compound & space group & case & method & result & lab value \\
\hline
Ca2BiTaO6 & C2/m & - & SCAN & directional harmonic mean hole mass ⟨1/m$_h$*⟩⁻¹ 0.560 m₀ & - \\
CoIr$_3$Ge$_2$ & P-6m2 & - & BEEF-vdW & electronic DOS in a window of about ±0.2 eV centered on the Fermi energy 0.653 states/eV per atom & - \\
RhGe4 & P3121 & - & HSE06 hybrid DFT & volume 17 Å3/atom & - \\
Nb3Au2 & I4/mmm & +3% uniaxial strain along [001] & DFT (PBEsol) & volume 17 Å3/atom & unstrained Nb3Au2 (I4/mmm): volume = 17.34 Å³/atom (diffraction) \\
In$_4$GaB$_2$P$_7$ & Imm2 & +3% biaxial strain parallel to (010), zero out-of-plane strain & PET-MAD-S 1.6+D3(BJ) (machine-learned potential) & E$_{strained}$ − E$_{unstrained}$ 19.48 meV/atom; mean in-plane normal stress in the tension-positive convention 4.887 GPa & - \\
Ta$_5$Sn$_2$C$_3$ & R-3m & - & PET-OMat-S (machine-learned potential) & bulk modulus K 184 GPa & - \\
Pb$_2$CdTe$_3$ & I4/mmm & constrained to the Hg$_2$CdTe$_3$ lattice & HSE06 hybrid DFT & calculated band gap 0.0 eV & - \\
MnRu & Pm-3m & - & PET-OMat-S (machine-learned potential) & volume 13 Å3/atom & - \\